Calculated properties

[hybrid DFT (HSE06)] tetragonal Sr2TaNbN2O4 (P4cc, no. 103), at 5 GPa: change in volume = -3.437 %
[optB88-vdW+U] monoclinic C7H4NiO2S7 (C2/c, no. 15), at 4 GPa: volume = 12.7 Å³ per atom [expt.: C7H4NiO2S7 (C2/c) at ambient pressure: volume 15.38 Å³/atom (diffraction)]
[GFN1-xTB (tight binding)] zinc-blende GaN (F-43m), -1.6% uniaxial strain along [110]: energy relative to the unstrained cell = 1.514 meV/atom, uniaxial stress, positive in tension = -2.356 GPa
[SevenNet-l3i5+D3(BJ) (machine-learned potential)] orthorhombic Cs2PdO2 (Immm, no. 71): volume = 20.8 Å³ per atom